First-principles data

| compound | symmetry | case | expt. | method | remark | result |
|---|---|---|---|---|---|---|
| monoclinic CrLa2O6 | C2/c | Cl replacing O (ClO) (site 3 of 3), 1 of 24 replaced | - | AM05 | doubtful: it includes the strain energy of another functional's geometry | substitutional energy 2.3 eV |
| Ca2Pd2Bi | P4/mbm | - | - | HSE06 | doubtful: it includes the strain energy of another functional's geometry | ΔEf -0.8 eV atom⁻¹ |
| cubic PtCr4Mo | F-43m | Mn replacing Cr (MnCr), 1 of 16 replaced | - | BEEF-vdW | - | N(E) within ~0.4 eV of EF 1.001 states/eV per atom |
| monoclinic TiS3 | P2_1/m | - | a = 4.968, b = 3.401, c = 8.81 Å (295 K, powder X-ray diffraction, on the paper's own axes) | r²SCAN+rVV10 | - | length of lattice vector a 4.994 Å; b lattice parameter 3.405 Å; unit cell dimension c 8.816 Å; conventional-cell β 97.39 deg |
| tetragonal InRh2U2 | P4/mbm | - | - | LDA | - | N(E) within ~0.4 eV of EF 2.446 states/eV per atom; spin polarization around the Fermi energy 27.93 %; highest spin moment of any atom 0.709 μB |
| ThSe | Pm-3m | (110) surface, 15.3 Å film | - | HSE06 | - | N(E) within ~0.2 eV of EF 0.686 states/eV per atom |
| monoclinic Pd4Sr2As3 | C2 | neutral As vacancy (VAs) (4-fold site), supercell size: 36 atoms | - | r2SCAN | - | mean outward NN displacement Δr around the defect -0.025 Å; maximum host-atom displacement Δr_max 0.067 Å |
| LaYCN2O2 | P3m1 | - | - | HSE06 | - | calculated width of the largest electronic gap close to EF 5.140 eV; calculated gap between the highest occupied and lowest unoccupied levels 5.140 eV |
| monoclinic GaAlSe2 | Cm | - | - | r²SCAN+D3(BJ) | - | crystallographic density Dx 4.265 g/cm³; mean NN distance 2.435 Å; length of lattice vector a 6.519 Å; b lattice parameter 11.29 Å; unit cell dimension c 8.370 Å; conventional-cell β 105.0 deg |
| V5Se4 | I4/m | Si substituting for V (12-fold site), 6.67% Si | - | PBEsol+DMFT | - | maximum long-time d-shell magnetic moment in the paramagnetic phase 0.348 μB; maximum instantaneous local moment of a d shell 1.895 μB |
| monoclinic Zn3Hg4Te7 | Cm | Cu replacing Hg (CuHg) (site 4 of 4), 1 of 12 replaced | - | LDA | - | calculated gap between the highest occupied and lowest unoccupied levels 0.000 eV |
| orthorhombic La2MgO4 | Cmce | (110) slab, 5.0-Å-thick slab | - | v2-sregTM | - | calculated direct gap Eg,dir 3.030 eV |